| Formula | Space group | Method | Peak center of the strongest Raman line [cm^-1] | Area % of the strongest Raman peak | Scattering efficiency of the strongest Raman line [×10⁻⁹ per cm per sr] | Spectrally integrated Raman efficiency (all bands) [×10⁻⁹ per cm per sr] | Mean optical dielectric constant | experiment |
|---|---|---|---|---|---|---|---|---|
| orthorhombic Ba5P2OS | Cmc2_1 | r²SCAN+rVV10 and r²SCAN | 82 | 14 | 470 | 3400 | 6.64 | - |
| triclinic LiC5H3O2N4·2H2O | P1 | r²SCAN+rVV10 and r²SCAN | 124 | 15 | 140 | 940 | 2.75 | - |
| monoclinic Sr3La4O9 | Cc | DFT-r2SCAN | 344 | 6 | 26 | 420 | 4.20 | - |
| tetragonal AgCd2GaTe4 | I-42m | r²SCAN+rVV10 and r²SCAN | 123 | 48 | 3900 | 8300 | 8.51 | - |
| CsAgCl2 | P4/nmm | r²SCAN+rVV10 and r²SCAN | 76 | 52 | 170 | 320 | 3.05 | - |
| SrGeO3 | P212121 | DFT-r2SCAN | 493 | 30 | 99 | 330 | 3.04 | - |
| tetragonal ordered Mg0.2Cd0.8S | I-4 | r²SCAN+rVV10 and r²SCAN | 83 | 33 | 87 | 260 | 5.04 | - |
| tetragonal ordered PbZr0.5Ti0.5O3 | P4mm | DFT-r2SCAN | 140 | 28 | 970 | 3500 | 5.91 | PbZr0.5Ti0.5O3 (perovskite, P4mm): electronic permittivity 5.64 (film, spectroscopic ellipsometry) |